Crystal; Space group; System; Theory; Remark; Result; expt.
YAg5; F-43m, No. 216; -; HISS; -; mean atomic volume 19.9 Å^3/atom; -
GaS; R-3m, No. 166; -; r²SCAN+D3(BJ); -; "minimum optical phonon frequency ω_min at the Γ point (imaginary modes negative) 75.92 1/cm; directionally averaged lattice thermal conductivity κL at room temperature 23.29 W m-1 K-1; lattice contribution to the thermal conductivity normal to the c axis at room temperature 33.76 W m-1 K-1; isotropic average of the lattice thermal conductivity tensor at room temperature in the absence of isotopic disorder 24.57 W m-1 K-1"; GaS (P63/mmc): thermal conductivity 10 W/(m K) (single crystal, in the basal plane, 295 K, steady-state heat flow)
BaSr2O3; P-3m1, No. 164; -; r2SCAN meta-GGA; doubtful; direction-averaged hole mass mh (harmonic mean) 1.161 m_e; -
SbPO4; Cmcm, No. 63; -; OFR2; -; average electron effective mass 0.68 m_e; -
Cd3SSeTe; Imm2, No. 44; -; PET-OMat-S (machine-learned potential); -; "Voigt–Reuss–Hill shear modulus 15.18 GPa; Young's modulus (Voigt–Reuss–Hill average) 40.78 GPa; νH 0.343; longitudinal sound speed in the polycrystalline material 3.491 km s⁻¹; polycrystalline transverse sound velocity 1.707 km s⁻¹; θD from elastic constants 182.6 K"; -
Ti2ZnN MAX phase; -; +1.2% axial strain in the [1-100] direction; r2SCAN meta-GGA; without LO-TO splitting; highest phonon wavenumber at q = 0 (without LO–TO splitting) 615 1/cm; -
LaZr5Al4; P4/mmm, No. 123; -; HISS; -; calculated bandgap energy 0.00 eV; -
Cd7S2Se3Te2; R3m, No. 160; -; r2SCAN meta-GGA; without LO-TO splitting; highest phonon wavenumber at q = 0 (without LO–TO splitting) 283 1/cm; -
rhombohedral alite (Ca3SiO5); -; -; M06-2X; -; calculated minimum direct band gap 7.071 eV; -
K2NaAu3C6; C2/m, No. 12; -; DFT (PBEsol); -; "direction-averaged hole mass mh (harmonic mean) 0.742 m_e; Voigt–Reuss–Hill shear modulus 20.14 GPa; Young's modulus (Voigt–Reuss–Hill average) 51.89 GPa; max. Γ phonon freq. (computed cell) 1990 1/cm; alloy formation enthalpy from the P4/mmm parent compounds NaAuC2 and KAuC2 11.75 meV atom⁻¹; νH 0.288"; -
ZnMn4S2Te3; R3m; -; DFT (PBEsol); -; net spin moment 1.90 μB per atom; -
HfW2NbSi4; Pmm2, No. 25; -; HSE06 hybrid DFT; doubtful: it includes the strain energy of another functional's geometry; formation energy from the elements -0.19 eV atom⁻¹; -
SrPt2ZnIn; I-4m2; -; r2SCAN meta-GGA; -; intrinsic resistivity at 300 K 11.9 micro-ohm cm; -
CGe2Si5; P3m1; +0.75% shear strain between [11-20] and [1-100]; rSCAN; -; mean density of states in a window of roughly ±0.2 eV centred on EF 0.056 states/eV per atom; -
AuRhO2; P63/mmc; -; DFT (PBEsol); -; formation energy from the elements -0.53 eV atom⁻¹; -
Zn5In2S8; I-4m2; -; HISS; -; calculated minimum direct band gap 3.139 eV; Zn5In2S8 (P3m1): band gap 2.88 eV (powder, diffuse reflectance)
BiPTe2I2; Pm, No. 6; -; N12; -; direction-averaged hole mass mh (harmonic mean) 1.127 m_e; -
AgCuBi; I4mm, No. 107; -; r2SCAN meta-GGA; -; formation energy from the elements 0.27 eV atom⁻¹; -
MgZr2Sn; P4/mmm, No. 123; -; r2SCAN meta-GGA; -; "mean density of states in a window of roughly ±0.2 eV centred on EF 0.750 states/eV per atom; avg. Fermi velocity vF 4.308 10⁵ m/s; Voigt–Reuss–Hill shear modulus 49.45 GPa; Young's modulus (Voigt–Reuss–Hill average) 125.6 GPa; elastic stiffness constant C11 129.7 GPa; elastic stiffness constant C12 72.08 GPa"; -
SnGe2C; R3m, No. 160; -1% isotropic strain within the (0001) plane; PET-OMAD-S (machine-learned potential); -; mean atomic volume 18.8 Å^3/atom; -
KRbTe; F-43m, No. 216; -; DFT (PBEsol); doubtful; direction-averaged hole mass mh (harmonic mean) 2.310 m_e; -
ordered InP0.4Sb0.6; I-4m2, No. 119; -; PET-OMat-S+D3(BJ) (machine-learned potential); without LO-TO splitting; highest phonon wavenumber at q = 0 (without LO–TO splitting) 285 1/cm; -
Al2CTe; I-42d, No. 122; -; DFT (PBEsol); -; average electron effective mass 0.29 m_e; -
Ag2SiS3; Cc, No. 9; at 4 gigapascals; DFT (PBEsol); -; "relative permittivity εr (electronic contribution, averaged over directions) 7.787; mean long-wavelength refractive index 2.791"; -